Simulation summary

[DFT-PBEsol] beta-Sn3N4 in P6_3/m (remark: doubtful: the gap is so narrow that the bands may be crossed or inverted): theoretical min. direct gap = 0.126 eV [expt.: Sn3N4 (γ, spinel, Fd-3m): band gap 1.55 eV]
[PBE0@PBE] fergusonite YTaO4 in C2/c: theoretical min. direct gap = 6.760 eV [expt.: band gap 5.0 eV (transmittance)]
[rSCAN] orthorhombic indium gallium aluminum arsenide InGaAlAs3 in Imm2: theoretical min. direct gap = 0.973 eV
[DFT-PBEsol] tetragonal BaHCl in P4/nmm: theoretical min. direct gap = 3.058 eV
[rev-vdW-DF2] SnPb3O4 in I4mm: theoretical min. direct gap = 1.887 eV
[DFT (r2SCAN)] monoclinic Pb2SnS2Se in Cm: theoretical min. direct gap = 0.565 eV
[PBE+D4] sinoite (Si2N2O): theoretical min. direct gap = 5.043 eV
[DFT-PBEsol] In2SeS in Pmn21, (100) surface, 4.0 Å film: theoretical min. direct gap = 1.373 eV
[HSE06@PBE] Y2GaAlN4 in Cm, (010) surface, 8.7 Å film: theoretical min. direct gap = 2.494 eV
[DFT-PBE] rock-salt ScN in Fm-3m, (001)-oriented surface, 13.5 Å film (remark: doubtful: the gap is so narrow that the bands may be crossed or inverted): theoretical min. direct gap = 0.020 eV [expt.: bulk ScN (rock-salt, Fm-3m): smallest direct gap 2.1 eV]
[DFT (LDA)] monoclinic ordered Sn0.75Ge0.25O in P2_1, freestanding sheet, 1 layer: theoretical min. direct gap = 2.393 eV
[hybrid DFT (HSE06)] rhombohedral Al2AsBi in R3m, (11-20)-oriented surface, 8.4 Å film: theoretical min. direct gap = 1.652 eV
[DFT-PBE] rhombohedral Ca2NCl in R-3m, (11-20)-oriented surface, 9.0 Å film: theoretical min. direct gap = 1.351 eV
[HSE06@PBE] trigonal yttrium silver selenide YAgSe2 in P3m1, (11-20)-oriented surface, 6.2 Å film: theoretical min. direct gap = 2.360 eV
[r²SCAN+D3(BJ)] MoW2S6 in Cm: theoretical min. direct gap = 1.135 eV
[hybrid DFT (HSE06)] rhombohedral zinc indium aluminum sulfide ZnInAlS4 in R3m, (11-20)-oriented surface, 5.9 Å film (remark: doubtful: the cells may differ in a second way, such as a distortion that only some of them made, so their differences needn't come from the stated change): theoretical min. direct gap = 2.423 eV
[DFT-PBE] AlBN2, (11-20) film, about 7 Å thick, with As for the outermost N: theoretical min. direct gap = 1.610 eV
[DFT-PBE] monoclinic GaAlAsP in Cm: theoretical min. direct gap = 1.599 eV
[DFT (LDA)] alpha-cristobalite SiO2 in P4_12_12, (001)-oriented surface, 8.7 Å film: theoretical min. direct gap = 4.479 eV [expt.: bulk SiO2 (P42/mnm): optical gap 8.75 eV (single crystal, 290 K, optical absorption threshold)]
[HSE06@PBE] orthorhombic ordered Sn0.5Ge0.5O2 in Cmmm: theoretical min. direct gap = 2.345 eV
[PBE0@PBE] trigonal ordered GaTe0.5Se0.5 in P3m1: theoretical min. direct gap = 1.363 eV [expt.: GaTe0.5Se0.5 (alloy, monoclinic, C2/m): band gap 1.8 eV (nanostructure, photoluminescence)]
[HSE06@PBE] wurtzite ZnO in P63mc, (11-20) surface, 8.2 Å film: theoretical min. direct gap = 2.961 eV [expt.: bulk ZnO (hexagonal, P63mc): band gap 3.3 eV]
[HSE06@PBE] BaAg2SnS4 in I222: theoretical min. direct gap = 2.013 eV
[HSE06@PBE] rhombohedral ordered GaSe0.5S0.5 in R3m: theoretical min. direct gap = 1.691 eV
[HSE06@PBE] trigonal Sn3GeS4Se4 in P3m1, freestanding sheet, 2 layers: theoretical min. direct gap = 1.022 eV
[HSE06@PBE] monoclinic ordered W0.5Mo0.5S2 in Pm, freestanding sheet, 2 layers: theoretical min. direct gap = 2.192 eV [expt.: bulk W0.5Mo0.5S2 (alloy, P63/mmc): smallest direct gap 1.86 eV (300 K, A exciton transition energy, exciton binding not added)]
[DFT (r2SCAN)] Mg2SSe in P4/mmm, (110) surface, 8.0 Å film: theoretical min. direct gap = 2.963 eV
[HSE06@PBE] monoclinic Sn2Ge2S3Te in Pm: theoretical min. direct gap = 0.942 eV
[HSE06@PBE] orthorhombic H3OF in Pnma, freestanding sheet, 2 layers: theoretical min. direct gap = 9.147 eV
[HSE06@PBE] alpha-ZnP2: theoretical min. direct gap = 2.291 eV [expt.: smallest direct gap 2.46 eV (at an unstated temperature)]
[DFT-PBEsol] wurtzite GaAs in P63mc, (11-20) surface, 4.0 Å film: theoretical min. direct gap = 1.743 eV [expt.: bulk GaAs (zincblende, F-43m): band gap 1.42 eV (298 K)]
[PBE0@PBE] 4H-PbI2, freestanding sheet, 2 layers: theoretical min. direct gap = 3.877 eV [expt.: PbI2 (P63mc): optical gap 2.58 eV (nanostructure, 3 layers, 3 nm, 4 K, exciton photoluminescence peak wavelength)]